Formula, Symmetry, Case, experiment, Functional, Remark, Result
HfMn4P2, P42/mnm, -, -, HSEsol, -, calculated bandgap energy 0.00 eV
(100) monoclinic Co₂Ni₃Al₂ surface, "C2/m, no. 12", d_slab = 11.2 Å, -, AM05, doubtful: it includes the strain energy of another functional's geometry, γ_surf 2.77 J/m²
Co2NiAl5, I4mm, "(100) surface, 5.9 Å film", -, HSE, doubtful: it includes the strain energy of another functional's geometry, γ_surf 1.51 J/m²
trigonal Cd₃Se₂Te, "P31m, no. 157", "Cd-site Al (next to 4 Se), 1/18 substitution", -, HSE, -, calculated largest energy gap near the Fermi level 1.162 eV; calculated energy of the lowest unoccupied state relative to the highest occupied state 0.000 eV
rhombohedral CaIn₂PbBr₆, "R3, no. 146", "neutral Ca on the In site (site 1 of 2), 30-site supercell", -, GGA-PBEsol, -, calculated largest energy gap near the Fermi level 2.023 eV; calculated energy of the lowest unoccupied state relative to the highest occupied state 0.283 eV
hexagonal ZrSe₂ (zirconium(IV) selenide), "P-6m2, no. 187", "sheet, 3-layer-thick film", "ZrSe2 (P-3m1): electron affinity 5.02 eV ((001) face, photoemission threshold minus known band gap)", r2SCAN+D3(BJ), doubtful, electron affinity χ 5.63 eV
(10-10) trigonal Fe₂CoNi₃ surface, "P-3m1, no. 164", d_slab = 8.5 Å, -, GGA-PBEsol, -, work function φ 4.71 eV
tetragonal MgCu₅Ga₂, "P4/mmm, no. 123", "neutral O interstitial defect, 32-site supercell", -, r2SCAN+D3(BJ), -, density of states N(E) averaged over approximately EF ± 0.4 eV 0.249 states/eV per atom
FeCoPt, I4mm, "(110) surface, 3.8 Å film", -, HSEsol, -, calculated bandgap energy 0.00 eV
ZnV2O4, P3m1, -, ZnV2O4 (Fd-3m): ordered moment 0.8 μB (for V), r2SCAN+rVV10, -, density of states N(E) averaged over approximately EF ± 0.4 eV 0.399 states/eV per atom; spin polarization around the Fermi energy 99.88 %; maximum local spin moment 1.919 Bohr magnetons
cubic OsSi (osmium monosilicide), "Pm-3m, no. 221", -, -, HSE, -, density of states N(E) averaged over approximately EF ± 0.4 eV 0.105 states/eV per atom
hexagonal FeCo₉, "P-6m2, no. 187", "Co-site C (site 2 of 5), C doping level: 11.1%", -, TM, -, density of states N(E) averaged over approximately EF ± 0.4 eV 0.865 states/eV per atom; spin polarization around the Fermi energy -48.40 %; total spin magnetic moment of the cell 13.94 Bohr magnetons; maximum local spin moment 2.450 Bohr magnetons
(001) tetragonal TiNi₄P₂ surface, "P4₂/mnm, no. 136", d_slab = 7.0 Å, -, SOGGA, doubtful: it includes the strain energy of another functional's geometry, γ_surf 2.37 J/m²
(010) monoclinic SrAgBiSe₃ surface, "P2₁/m, no. 11", d_slab = 8.4 Å, -, LDA, doubtful: it includes the strain energy of another functional's geometry, γ_surf 0.60 J/m²
(10-10) hexagonal Ca₆AuSb₂ surface, "P-62m, no. 189", d_slab = 14.2 Å, -, GGA-PBEsol, -, γ_surf 0.60 J/m²
(10-10) hexagonal YbFe₂ surface, "P6₃/mmc, no. 194", d_slab = 4.3 Å, -, HSE, -, calculated bandgap energy 0.00 eV
ZrCuSi, Pnma, "(001) surface, 7.2 Å film", -, GGA-PBEsol, -, γ_surf 2.49 J/m²
orthorhombic Hf₅ZrC₃N₃, "Amm2, no. 38", "neutral C on the N site (next to 5 Hf and 1 Zr), 24-atom cell, μi = μi(pure element)", -, HSE, doubtful: it includes the strain energy of another functional's geometry, formation enthalpy 1.33 eV
γ-Ba₄Ta₂O₉, "P6₃/m, no. 176", "Ta-site Hf, 1/4 substitution", -, optB86b-vdW, -, calculated largest energy gap near the Fermi level 4.009 eV; calculated energy of the lowest unoccupied state relative to the highest occupied state 0.000 eV
L12 Pd₃Sn, -, "Sn-site As, 1/8 substitution", -, GGA-PBEsol, doubtful, ΔE_sub 1.23 eV
tetragonal Fe₄Al₃, "I4/mmm, no. 139", -, -, MACE-MPA-0 (machine-learned potential), -, V/N 12.6 Å³/atom
(10-10) trigonal Sc₃AgIn₂ surface, "P-3m1, no. 164", d_slab = 8.5 Å, -, GGA-PBEsol, -, density of states N(E) averaged over approximately EF ± 0.2 eV 1.098 states/eV per atom
monoclinic Mo₂AsS₂, "P2₁/m, no. 11", -, -, r²SCAN, -, shortest interatomic distance 2.337 Å
(001) tetragonal NbW surface, "P4/nmm, no. 129", d_slab = 6.5 Å, -, r²SCAN, -, mean nearest-neighbour (NN) spacing 2.707 Å; film thickness (nucleus to nucleus) 4.585 Å; shortest interatomic distance 2.707 Å